DFT results

According to OFR2, CsRbLi2Te2 in P4mm has a mean atomic volume of 33 Å^3/atom.

According to r2SCAN meta-GGA, rhombohedral BaRhZn2 in R-3m has a frequency of the lowest Γ-point optical mode (negative values denote imaginary frequencies) of 51.82 cm-1.

According to r2SCAN meta-GGA, orthorhombic Mo2Au in Fmmm has a mean atomic volume of 16 Å^3/atom.

Experimentally, unstrained Bi4O7 (P-1) has a band gap of 1.82 eV (powder, UV-vis diffuse reflectance). According to HSE12+SOC, triclinic Bi4O7 in P-1 (under biaxial strain of +2% in the (001) plane, other dimensions fixed) has a calculated Eg^dir of 2.674 eV.

At the HSE06 hybrid DFT level, cubic LiInCu4 in F-43m shows a K0 of 85 GPa.

According to PBE0+SOC, trigonal ordered CdSe0.5Te0.5 in P3m1 has a mean atomic volume of 32 Å^3/atom.

At the TPSS level, tetragonal K3In2Cl5 in I4/mmm shows a calculated Eg of 2.1 eV.

According to DFT-LDA, Zn2SnGe2O8 in C2/m (remark: doubtful) has a hole effective mass mh* harmonically averaged over directions of 1.468 m_0.

At the HLE17 level, Ti2CN4 in P-3m1 shows an average electron effective mass of 1.18 m_0.

At the HSE06 hybrid DFT level, Li2MgHgF6 in R3 shows a calculated Eg^dir of 5.097 eV.

At the DFT-LDA level, rhombohedral Lu2PtAl3 in R-3m shows an electronic density of states near the Fermi level (within about 0.2 eV) of 0.575 states/eV per atom.

At the SG4 level, orthorhombic La2S2BrI in Pmm2 (remark: doubtful) shows an average electron effective mass of 2.51 m_0.

According to HSE06 hybrid DFT, orthorhombic TiRu2PtAl2 in Cmmm has an isotropic shear modulus μ (Hill approximation) of 130.4 GPa, a Hill Young's modulus EH of 329.2 GPa, an isotropic Poisson ratio (VRH) of 0.262, a polycrystalline longitudinal elastic wave velocity vl of 6.348 km/s, a polycrystalline transverse sound velocity of 3.607 km/s and a θD^el of 498.0 K.

According to GGA-PBEsol, tetragonal Na5PS in P4/mmm (remark: doubtful) has a hole effective mass mh* harmonically averaged over directions of 0.698 m_0.

At the r2SCAN+SOC level, Cd4STe3 in Pmn21 (remark: doubtful: it includes the strain energy of another functional's geometry) shows an E_f of -0.6 eV per atom.

According to PET-OMAD-S (machine-learned potential), orthorhombic GaAl2As2Sb in Imm2 has an isotropic shear modulus μ (Hill approximation) of 34.49 GPa, a Hill Young's modulus EH of 86.83 GPa, an isotropic Poisson ratio (VRH) of 0.259, a calculated Vickers hardness (empirical relation) of 5.208 GPa, a polycrystalline longitudinal elastic wave velocity vl of 4.890 km/s and a polycrystalline transverse sound velocity of 2.790 km/s.

According to r2SCAN meta-GGA, hexagonal Y2ZnC in P6_3/mmc has a volumetric mass density of 5.046 g/cc, an avg. NN distance rNN of 2.652 angstrom, an a of 3.664 angstrom, a c-axis length of 14.45 angstrom and a mean bond length between the Y site and its 3 nearest neighbours of 2.500 angstrom.

At the r2SCAN meta-GGA level, Pb5S3Se2 in C2/m shows an a of 14.19 angstrom, a b-axis lattice constant of 4.280 angstrom, a c-axis length of 10.50 angstrom, a volumetric mass density of 7.718 g/cc, an avg. NN distance rNN of 2.997 angstrom and a ∠(a, c) of the conventional cell of 119.5 degrees.

At the GGA-PBEsol level, orthorhombic In2SSe2 in Imm2 (remark: without LO-TO splitting) shows a top zone-centre optical mode of 332 cm-1.

At the PET-MAD-S 1.6+D3(BJ) (machine-learned potential) level, Al4N3P in Cm shows a frequency of the lowest Γ-point optical mode (negative values denote imaginary frequencies) of 179.2 cm-1.

At the HSE06 hybrid DFT level, Li2Nb2Se3S in P3m1 (+3% uniaxial strain along [11-20], other dimensions held) shows a calculated Eg of 1.0 eV.

According to vdW-DF2, tetragonal ZnPbP2 in I-42d (+3% (001) biaxial strain) (remark: without LO-TO splitting) has a top zone-centre optical mode of 268 cm-1.

At the r2SCAN+D3(BJ)-ATM level, tetragonal MgLa2Al7 in P-4m2 shows a mean atomic volume of 22 Å^3/atom.

According to DFT-LDA, Co2NiAl3 in C2/m has a frequency of the lowest Γ-point optical mode (negative values denote imaginary frequencies) of 169.2 cm-1.